RbCO2N5 (Cc): calculated and measured properties

Volume: calculated: r2SCAN+rVV10 14.39 Å³/atom; DFT (r2SCAN) 15.15 Å³/atom; DFT (PBEsol) 15.19 Å³/atom; SevenNet-0 (machine-learned potential) 16.75 Å³/atom; hybrid DFT (HSE06) 15.94 Å³/atom | measured: 14.79 Å³/atom (100 K, diffraction)